When cementite (triiron carbide) is calculated with LAK, the heat of formation is 0.29 eV/atom. Experiment gives it a formation enthalpy of 25.1 kJ/mol, or 0.06504 eV/atom (α-cementite).
We ran r2SCAN, corrected for spin-orbit coupling on orthorhombic Ba₂YInTe₅ in Cmc2₁, no. 36 and found that its heat of formation is -1.57 eV/atom.
We ran BLYP on orthorhombic antimony selenide iodide in Pnma, no. 62 (remark: it relaxed far from the starting structure) and found that its heat of formation is -0.30 eV/atom. As measured, it has a formation enthalpy of -0.322 eV/atom (vapour pressure measurement).
We ran vdW-DF-cx on cubic Cu₂NiSn in Fm3̄m, no. 225 and found that its heat of formation is 0.02 eV/atom. In experiments on Cu2NiSn (alloy, Fm-3m), the formation enthalpy is -56.39 kJ/mol (298 K, tin solution drop calorimetry).
When orthorhombic HgCdSBr in Cmmm, no. 65 is calculated with r2SCAN, the heat of formation is -0.36 eV/atom.
We ran r2SCAN0 on spinel cobalt(II) chromite and found that its heat of formation is -2.47 eV/atom. Experimentally, CoCr2O4 (Fd-3m) has a formation enthalpy of -1437.5 kJ/mol, or -2.1284 eV/atom (298.15 K).
We ran RPBE on chalcopyrite AgAlS2 in I-42d and found that its heat of formation is -0.73 eV/atom.
When AlB2-type TaB2 in P6/mmm is calculated with r2SCAN, corrected for spin-orbit coupling, the heat of formation is -0.67 eV/atom. Measurements on it find a formation enthalpy of -209.3 kJ/mol (hexagonal).
When HoRh in Pm-3m is calculated with HSEsol, the heat of formation is -1.09 eV/atom. In experiments on it, the formation enthalpy is -174 kJ/mol (298 K, high temperature calorimetry).
We ran HSEsol on orthorhombic germanium(II) sulfide and found that its heat of formation is -0.27 eV/atom. Measurements on GeS (Pnma) find a formation enthalpy of -0.358 eV/atom (298 K).
When CrF2 in P21/c is calculated with BEEF-vdW, the heat of formation is -2.45 eV/atom. In experiments on it, the formation enthalpy is -778.2 kJ/mol, or -2.689 eV/atom (298.15 K).
We ran B3LYP on Ba2ZnV2O8 in P21/c and found that its heat of formation is -2.88 eV/atom.
When Sn2P2Se6 in P21/c is calculated with rev-vdW-DF2, the heat of formation is -0.25 eV/atom.
When rock-salt MnO in Fm-3m is calculated with HSEsol, the heat of formation is -1.97 eV/atom. When it is measured, the formation enthalpy is -93 kcal/mol (298 K).
We ran optB88-vdW on orthorhombic magnesium thioindate in Imma, no. 74 and found that its heat of formation is -0.93 eV/atom.
We ran r2SCAN+D3 on monoclinic calcium gadolinium oxoborate in Cm, no. 8 and found that its heat of formation is -3.26 eV/atom.
We ran revPBE on rock-salt rubidium fluoride and found that its heat of formation is -2.56 eV/atom. In the lab, it shows a formation enthalpy of -558 kJ/mol, or -2.89 eV/atom (298 K, thermochemical tables).
When Ni3Sn-type Sc₃In is calculated with HSE06+D3, the heat of formation is -0.40 eV/atom.
When cubic CeIr₂ in Fd3̄m, no. 227 is calculated with BLYP, the heat of formation is -0.87 eV/atom.
When tetragonal Zr₂Co in I4/mcm, no. 140 is calculated with BLYP, the heat of formation is -0.30 eV/atom. In experiments on it, the formation enthalpy is -79.19 kJ/mol, or -0.2736 eV/atom (298 K, direct synthesis calorimetry).
We ran PBE+D3 on monoclinic molybdenum oxide dichloride in C2/m, no. 12 and found that its heat of formation is -1.39 eV/atom. Experimentally, it has a formation enthalpy of -126 kcal/mol, or -1.37 eV/atom (298 K).
When tetragonal LaAgSb₂ in P4/nmm, no. 129 is calculated with HSE06, the heat of formation is -0.88 eV/atom.
When rhombohedral thallium arsenic selenide in R3m, no. 160 is calculated with PBE, the heat of formation is -0.32 eV/atom.
When B19 TiPt in Pmma is calculated with PBE+D3, the heat of formation is -0.95 eV/atom.
We ran optB88-vdW on orthorhombic chromium monoboride and found that its heat of formation is -0.47 eV/atom. Experiment gives it a formation enthalpy of -75.3 kJ/mol (298.15 K).
When Ca2N in R-3m is calculated with r2SCAN0, the heat of formation is -0.84 eV/atom.
When orthorhombic Mn₃B₄ in Immm, no. 71 is calculated with BEEF-vdW, with its ensemble's spread, the heat of formation is -0.42 eV/atom. Measurements on it find a formation enthalpy of -236.4 kJ/mol (orthorhombic, 298 K).
We ran HSEsol on cubic thallium vanadium sulfide in I4̄3m, no. 217 and found that its heat of formation is -0.64 eV/atom.
We ran rVV10 on C15 LuFe₂ and found that its heat of formation is -0.18 eV/atom.
When rhombohedral rubidium chlorate in R3m, no. 160 is calculated with PBE0, the heat of formation is -0.69 eV/atom. In experiments on it, the formation enthalpy is -402.9 kJ/mol, or -0.8352 eV/atom (298 K).
When orthorhombic K₂PdSe₁₀ in Pbam, no. 55 is calculated with rev-vdW-DF2, the heat of formation is -0.37 eV/atom.
We ran HSE06 on monoclinic HgSb₄S₈ in C2/c, no. 15 and found that its heat of formation is -0.23 eV/atom.